{"compound": "Zn3Rb2GeAs4", "space_group": "C222, orthorhombic", "system": "+2% equibiaxial strain in (001)", "method": "MS2", "remark": "doubtful", "density of states within about 0.2 eV of the Fermi level [states/eV per atom]": 0.095}
{"compound": "H4MnO2Br2", "space_group": "C2/m, monoclinic", "system": "+3% uniaxial deformation along [010], cell otherwise fixed", "method": "r2SCAN", "remark": "not the ground state; doubtful", "electron effective mass [m_e]": 1.91}
{"compound": "W2S3Se", "system": "sheet", "method": "LDA+SOC", "ionization potential [eV]": 5.58}
{"compound": "ordered Sc0.5Al0.5N", "space_group": "P4/mmm, tetragonal", "method": "GW (G0W0@PBE)", "calculated band gap [eV]": 1.75}
{"compound": "Mg2SO4", "space_group": "P2/c, monoclinic", "method": "PBE", "volume [Å³/atom]": 16.1}
{"compound": "BrF3", "space_group": "Cmc21", "system": "+1% biaxial strain in the (001) plane, other dimensions held", "method": "PBE+D3", "electron effective mass [m_e]": 1.53}
{"compound": "cubic Ag2O", "space_group": "Pn-3m", "method": "LDA", "formation energy [eV/atom]": -0.18, "measured": "formation enthalpy -30.6 kJ/mol (298 K)"}
{"compound": "MnFeP2Se6", "system": "sheet", "method": "PBEsol", "height between the outermost atoms [Å]": 3.261, "mean distance from the Se site to its first shell of neighbours [Å]": 2.221}
{"compound": "Ti2MgBaO6", "space_group": "Pmm2, orthorhombic", "method": "MACE-MPA-0+D3(BJ) (machine-learned potential)", "volume [Å³/atom]": 13.2}
{"compound": "monoclinic Mo2ZrO8", "space_group": "C2/c, monoclinic", "system": "-3% equibiaxial strain in (010)", "method": "PBE", "calculated smallest direct gap [eV]": 2.959}
{"compound": "NbN", "space_group": "Fm-3m", "method": "r2SCAN", "density of states within about 0.2 eV of the Fermi level [states/eV per atom]": 0.472, "mean Fermi velocity [10⁵ m/s]": 8.640, "shear modulus (Hill average) [GPa]": 137.6, "Young's modulus (Hill average) [GPa]": 361.8, "elastic constant C11 [GPa]": 688.3, "elastic constant C12 [GPa]": 142.5, "measured": "shear modulus 165 GPa (Voigt average of elastic constants measured by neutron scattering), Young's modulus 400 GPa (sound velocity), C11 608 GPa (295 K, neutron scattering), C12 134 GPa (295 K, neutron scattering)"}
{"compound": "BaCaTi2O6", "space_group": "Pm", "method": "PET-OMat-S (machine-learned potential)", "volume [Å³/atom]": 12.8}